PBEsol gives the In4LaPd (110) surface (space group Cmcm, orthorhombic) (4.4 Å slab) a density of states N(E) averaged over approximately EF ± 0.2 eV of 0.702 states/eV per atom.
HISS gives Bi substituting for Te in Ga2Se2Te (space group I41md) (1 in 6) a computed largest energy gap near the Fermi level of 1.561 eV, a computed energy gap between occupied and unoccupied states of 1.561 eV, a net μ_spin per cell of 1 μ_B and a highest spin magnetic moment among all atomic sites of 0.372 μ_B.
r2SCAN+D3(BJ)-ATM gives the (110) surface of Ta4Rh (space group I4/m) (5.0 Å film) a workfunction of 4.06 eV.
PBEsol+D3(BJ) predicts that a (11-20) film of Cs4KH5 (about 9 Å thick (on the ordered crystal's own axes), with Li for the outermost Cs) (remark: doubtful) has a computed Eg of 3.41 eV.
OFR2 gives VW3 (space group Immm, orthorhombic) a computed Eg of 0.00 eV.
PBEsol gives Pd3Se (space group P1) a density of states N(E) averaged over approximately EF ± 0.4 eV of 0.480 states/eV per atom.
r2SCAN predicts that Ca3Cl2Cu2O4 (space group I4/mmm, tetragonal) has a lattice constant a of 3.847 angstrom and a unit-cell parameter c of 21.43 angstrom. In the lab, it shows a = 3.861, c = 21.349 Å (powder X-ray diffraction).
LDA predicts that the AgCuIn2Te4 (100) surface (space group I-42m, tetragonal) (12.6 Å slab) has a CBM depth below vacuum of 4.89 eV.
PBEsol predicts that the (100) surface of Ti5Au2Al (space group I4/mmm) (8.0 Å film) has a computed Eg of 0.00 eV.
rMS-RPBEl predicts that Al3Zn (space group P4/mmm, tetragonal) (remark: doubtful) has an avg. Fermi velocity vF of 10.52 10⁵ m/s.
r2SCAN predicts that a neutral B interstitial defect in Pt3V2 (space group I4/mmm, tetragonal) (25-site supercell) has a density of states N(E) averaged over approximately EF ± 0.4 eV of 0.741 states/eV per atom.
PBEsol gives O incorporated on the N sublattice (site 4 of 4) in N7Sc6Y (space group Immm, orthorhombic) (1 out of 14) a substitution energy E_sub of -3.18 eV.
HSE06 predicts that a neutral Si vacancy in Cu2In2S6Si (space group Cc, monoclinic) (44-atom supercell, referenced to the pure elements) (remark: doubtful: it includes the strain energy of another functional's geometry) has an E_f of 4.67 eV.
r2SCAN predicts that MgSc2Si2 (space group P4/mbm, tetragonal) has a 589 nm reflectivity of 53.30 %, a refractive index at a wavelength of 589 nm of 3.506, an absorption index k at 589 nm of 3.119, a refractive index at a wavelength of 193 nm of 1.482 and an absorption index k at 193 nm of 2.289.
HSE06 predicts that the (10-10) surface of Sc3Pd2Ni (space group P-3m1) (3.9 Å film) has a workfunction of 2.89 eV.
HSE06+D3 predicts that In4SSb4Se3 (space group Cm, monoclinic) has a directionally averaged hole effective mass (harmonic mean) of 0.871 m_e and an E_mix (ref. InSbSe and InSbS, both Pm) of -0.477 meV/atom.
PBEsol gives the (11-20) surface of TiCo2P2 (space group P-3m1) (3.6 Å film) a magnetic moment of 0.34 Bohr magnetons per atom.
PBEsol gives the Cu4Ni4Pt (110) surface (space group I4/mmm, tetragonal) (10.7 Å slab) a mean NN distance of 2.470 angstrom, a film thickness measured between the outermost atomic centers of 8.922 angstrom and a shortest nearest-neighbor distance of 2.457 angstrom.
SCAN+rVV10 predicts that the AsB2InP2 (11-20) surface (space group P3m1, trigonal) (5.2 Å slab) has an ionization energy of 4.63 eV.
PBEsol+DMFT predicts that CoFeNi3Pt5 (space group Cm, monoclinic) has a largest lasting magnetic moment of any d shell in the paramagnetic regime of 2.703 μ_B and a maximum instantaneous local moment of a d shell of 2.900 μ_B.
PBEsol predicts that vanadium incorporated on the Hf sublattice (9-fold site) in Hf2MoPtSi2 (space group Pmn21, orthorhombic) (1 out of 8) has a substitution energy E_sub of 1.35 eV.
PBEsol gives the (100) surface of InGaSSe (space group Pmn21) (5.8 Å film) an ionization energy of 5.51 eV.
r2SCAN predicts that a neutral W vacancy in a sheet of MoS2Te2W (36-site supercell) (remark: doubtful) has an ionization energy of 4.49 eV.
r2SCAN gives O incorporated on the F sublattice in B2 potassium fluoride (1 out of 16) a lattice constant a of 3.186 angstrom, an average nearest-neighbor distance at the 8-coordinate dopant site of 2.783 angstrom and a lattice volume change on a per-atom basis of 0.735 %.